How well do first-principles methods describe YNi3Ga2 (P6/mmm)?

Lattice constant a: measured: 8.7 Å (diffraction) | calculated: r²SCAN 8.859 Å; GGA-PBE 8.912 Å
Lattice constant c: measured: 4.115 Å (diffraction) | calculated: GGA-PBE 3.934 Å; r²SCAN 3.884 Å
Volume: measured: 14.99 Å³/atom (diffraction) | calculated: r²SCAN 14.67 Å³/atom; GGA-PBE 15.04 Å³/atom